First-principles data

rVV10 gives an isolated sheet of Se6 Ta1 Ti2 [C2/m] (2 layers thick) a cleaving energy of 0.46 J m-2. PET-OMat-S (machine-learned potential) predicts that a (11-20)-oriented C1 Ge3 surface [P3m1] (slab thickness = 5.4 Å) has a surface energy per unit area of 0.46 J m-2. DFT-LDA gives the (110) surface of rock-salt InSe [Fm-3m] (6.3 Å film) a work function Φ of 4.84 eV. In the lab, InSe (R3m) shows a work function of 4.5 eV ((001) face, XPS secondary-electron cutoff). PET-MAD-S 1.6 (machine-learned potential) gives the (11-20) surface of InGaN2 [P3m1] (6.7 Å film) a surface energy per unit area of 1.41 J m-2. DFT-LDA predicts that O4 Ti1 V1 [I-4m2] has a N(E) within ~0.2 eV of EF of 0.544 states/eV per atom, an electron spin polarization in an energy window around EF of 89.15 % and a highest spin moment of any atom of 0.864 μ_B. DFT (PBEsol) predicts that Al1 B3 Cr1 [Cm] has a length of lattice vector a of 7.312 angstrom, a lattice constant b of 2.940 angstrom and a length of lattice vector c of 4.747 angstrom. r2SCAN+rVV10 gives antimony substituting for tellurium (next to 3 Ti) in Hf1 Se2 Te2 Ti1 [P3m1] (1 out of 8) (remark: doubtful: it includes the strain energy of another functional's geometry) a ΔE_sub of 1.31 eV. DFT (PBEsol) gives Sr2CuO3 [Immm] a N(E) within ~0.2 eV of EF of 0.122 states/eV per atom. DFT (PBEsol) predicts that Pb substituting for Ga (next to 2 P and 2 Sb) in Ga2AlP2Sb [Imm2] (under -2.25% of biaxial strain in the (001) plane ({001} on the underlying tetragonal axes), 1 in 10) (remark: doubtful) has a total spin moment ms of the cell of 0.464 μ_B and a highest spin moment of any atom of 0.035 μ_B. r2SCAN meta-GGA predicts that the (110) surface of CsCl-type LiHg [Pm-3m] (4.6 Å film) has a N(E) within ~0.2 eV of EF of 0.574 states/eV per atom. r2SCAN+rVV10 gives a (100)-oriented Al1 Cu3 In2 O6 surface [C2/m] (slab thickness = 5.1 Å) (remark: doubtful: it includes the strain energy of another functional's geometry) a surface energy per unit area of 1.64 J m-2. DFT-LDA gives polar orthorhombic HfO2 [Pca21] a theoretical Eg (direct) of 4.608 eV. When HfO2 (monoclinic, P21/c) is measured, the smallest direct gap is 5.61 eV (powder, 300 K, diffuse reflectance).